We ran hybrid DFT (HSE06) on rhombohedral ClSSrTl (R3m) and found that its theoretical direct gap Eg,dir is 3.491 eV and its hole effective mass (harmonic mean over directions) is 0.860 m_0. When IrAgCuGa (F-43m) (on the lattice of IrPdCuGa) is calculated with HSEsol+SOC, the DOS near EF (about ±0.2 eV) is 0.281 states/eV per atom and the Fermi velocity averaged over the Fermi surface is 8.852 10⁵ m/s. We ran PET-MAD-S 1.6 (machine-learned potential) on monoclinic NbSi4Ta (Cm) (remark: doubtful: the cell is unstable against strain in DFT) and found that its isotropic shear modulus μ (Hill approximation) is 48.01 GPa, its Young's modulus E in the Hill approximation is 127.2 GPa, its Poisson's ratio νH in the Hill approximation is 0.325, its isotropic aggregate VP is 5.302 km s⁻¹, its polycrystalline transverse sound velocity is 2.701 km s⁻¹ and its Debye temperature from elastic constants is 355.8 K. We ran DFT (r2SCAN) on tetragonal BaGa2GeMn (P4/mmm) (+1.2% biaxial strain in the (100) plane) (remark: without LO-TO splitting) and found that its highest optical phonon frequency at Γ is 312 cm^-1. We ran DFT (r2SCAN) on cubic ScW4Zr (F-43m) (-2.25% biaxial strain in the (111) plane, other dimensions held) and found that its DOS near EF (about ±0.2 eV) is 0.615 states/eV per atom, its strain-induced change in total energy is 29.09 meV/atom and its average in-plane stress (σxx + σyy)/2 (tensile > 0) is -11.94 GPa. We ran DFT (r2SCAN) on trigonal Cs2La2SSe3 (P3m1) (+0.75% biaxial strain in the (0001) plane) and found that its cell parameter a is 4.476 Å, its lattice parameter c is 16.51 Å, its density is 4.710 g/cc, its avg. NN distance rNN is 3.167 Å, its shortest La–neighbor distance in the first coordination shell is 2.958 Å and its longest La–X distance (X = first-shell neighbor) is 3.050 Å. We ran HISS on rock-salt CdO (+0.8% biaxial strain in the (001) plane) (remark: without LO-TO splitting) and found that its highest optical phonon frequency at Γ is 284 cm^-1. Measurements on unstrained CdO (rocksalt, Fm-3m) find a highest zone-centre phonon of 262 cm⁻¹ (infrared measurements). We ran Stillinger-Weber (force field) on Hg2Zn3SeTe4 (R3m) and found that its lowest zone-center optical phonon frequency (negative if imaginary) is 26.82 cm^-1. We ran vdW-DF-C09 on orthorhombic Se2Ti (Pbcn) (-2.4% biaxial strain in the (001) plane, other dimensions held) (remark: doubtful) and found that its DOS near EF (about ±0.4 eV) is 0.403 states/eV per atom. We ran DFT (PBEsol) on half-Heusler LuNiSb (F-43m) (at 8 GPa) and found that its theoretical band gap Eg is 0.23 eV. When orthorhombic GeHf2Si2V (Cmmm) is calculated with hybrid DFT (HSE06), the lowest zone-center optical phonon frequency (negative if imaginary) is 18.90 cm^-1. When tetragonal Ni2ReTi3 (P4/mmm) is calculated with DFT (r2SCAN), the volume is 14.0 A^3/atom.